DFT results

orthorhombic AlB2GaSb4 [Pmm2] by AM05 => volume per atom 23.2 Å³ per atom
Zr3NiN [Cmcm] by optPBE-vdW => E_form -1.04 eV/atom
orthorhombic PtSb2Sr [Cmmm] by HSE06 => lowest zone-center optical phonon frequency (negative if imaginary) 32.26 cm^-1
trigonal O2SSc2 [P-3m1], under biaxial strain of +3% in the (0001) plane, other dimensions fixed by GGA-PBEsol => E_strain 23.07 meV per atom, average in-plane stress (tensile positive) 8.905 GPa
orthorhombic Br2ClCs2I3S [Fmm2] by HISS+SOC => calculated band gap 1.68 eV
trigonal Co2Mn9Pt [P-3m1] by HISS => average DOS within approximately ±0.4 eV of the Fermi level 0.568 states/eV per atom
trigonal HfLu2N3 [P-3m1] by PET-OMat-S (machine-learned potential) => lowest zone-center optical phonon frequency (negative if imaginary) 99.86 cm^-1
tetragonal Ca2S4SeZn3 [I-4m2] by r²SCAN => lowest zone-center optical phonon frequency (negative if imaginary) -25.55 cm^-1, average ε∞ 4.711, directionally averaged long-wavelength refractive index 2.170, refractive index difference ne − no -0.025
Sr2GaBiO6 [C2/m], on the lattice of Sr2AuBiO6 by r2SCAN+D3(BJ) (remark: doubtful) => average ε∞ 4.493, directionally averaged long-wavelength refractive index 2.120
cubic Pt4SnZr [F-43m] by r²SCAN => lowest zone-center optical phonon frequency (negative if imaginary) -82.59 cm^-1
orthorhombic C5Hf2Si3 [Imm2] by PET-OMat-S (machine-learned potential) => bulk modulus K 185 GPa
monoclinic HfS4Te [C2/m] by r2SCAN+D3(BJ) => volume per atom 23.6 Å³ per atom
wolframite-type MoNiO4, uniaxially strained by +2.4% along [100] by GGA-PBEsol (remark: not the ground state) => maximum spin magnetic moment on a single atom 1.485 μB, E_strain 2.707 meV per atom, σ (uniaxial, tension positive) 3.572 GPa; vs experiment: unstrained MoNiO4 (C2/m): ordered moment 1.45 μB (for Ni, 1.5 K, neutron powder diffraction)
hexagonal Cu2MgY [P63/mmc] by PET-OMAD-S (machine-learned potential) => elastic modulus C44 31.98 GPa, Poisson's ratio from the Hill-averaged bulk and shear moduli 0.309, polycrystalline longitudinal sound velocity 4.606 km/s, polycrystalline transverse sound velocity 2.421 km/s, elastic Debye temperature θD 307.5 K
rhombohedral Pb8S3SeTe4 [R-3m] by rev-vdW-DF2 => effective mass of electrons 0.13 m_0
rhombohedral AlBN2 [R3m] by GGA-PBEsol => volume per atom 8.2 Å³ per atom
trigonal AlInN3Sc [P3m1], under uniaxial strain of -2.25% in the [1-100] direction, other dimensions fixed by HSE06 => calculated band gap 2.78 eV
rhombohedral C2V2Zr [R-3m] by r2SCAN+rVV10+SOC => E_form -0.66 eV/atom
rhombohedral Al3As2B2P3 [R3m] by MACE-MPA-0 (machine-learned potential) => Hill-averaged shear modulus GH 41.54 GPa, E_Hill 109.1 GPa, elastic modulus C11 157.5 GPa, elastic modulus C12 73.39 GPa, elastic modulus C13 56.86 GPa, elastic modulus C33 189.6 GPa
cubic InNbRu2 [Fm-3m] by HISS (remark: doubtful) => calculated smallest direct gap 1.034 eV
orthorhombic Br2Cs2I2Pt [Pmm2] by LDA (remark: doubtful) => orientationally averaged effective hole mass (harmonic average) 3.003 m_0
K2NbAsO6 [Fm-3m] by GGA-PBEsol (remark: without LO-TO splitting) => ω_max(Γ) 834 cm^-1
BaSnO3 [R-3c], on the lattice of PbSnO3 by r²SCAN (remark: doubtful: this method may have relaxed the cell to another structure than the given one; without LO-TO splitting) => ω_max(Γ) 682 cm^-1; vs experiment: BaSnO3 (cubic perovskite, Pm-3m): highest zone-centre phonon 723 cm⁻¹ (single crystal, LO3 mode, flux-grown, far-IR spectroscopy)
tetragonal AlIn2MgSr [I-4m2] by GGA-PBEsol => elastic modulus C33 94.06 GPa, elastic modulus C44 34.72 GPa, Drude plasma energy ħω_p averaged over directions 4.232 eV, intraband plasma energy for polarisation parallel to the basal plane 4.771 eV, Drude plasma frequency for light polarized along c 2.865 eV, direction-averaged resistivity scaling figure of merit (ρ0λ) 23.30 10⁻¹⁶ Ω m²